Crystal & Symmetry & System & Theory & Cell volume per atom [Å^3/atom] & experiment \\
\hline
Co$_4$Ge$_6$Mn & P$\bar{3}$m1 & spin polarization neglected & r2SCAN & 13 & - \\
MnNa$_2$O$_8$S$_2$ & C2/c & - & r2SCAN+U+rVV10 & 12 & - \\
BaMn$_2$O$_8$V$_2$ & I4$_1$/acd & - & r2SCAN+U & 13 & volume = 13.03 Å³/atom (diffraction) \\
alpha-gallia & R$\bar{3}$c & - & r2SCAN & 10 & Ga2O3 (C2/m): volume = 10.44 Å³/atom (273 K, diffraction) \\
Ca$_4$Mn$_3$O$_{12}$Sb & P$\bar{1}$ & - & r2SCAN+U & 11 & - \\
N$_2$STe$_2$Y$_4$ & C2/m & - & r2SCAN+rVV10 & 24 & - \\
Na$_2$NbO$_4$Rb & P2$_1$/m & - & r2SCAN & 17 & - \\
Ba$_3$O$_9$Ti$_2$Zr & P$\bar{3}$m1 & - & r2SCAN & 13 & - \\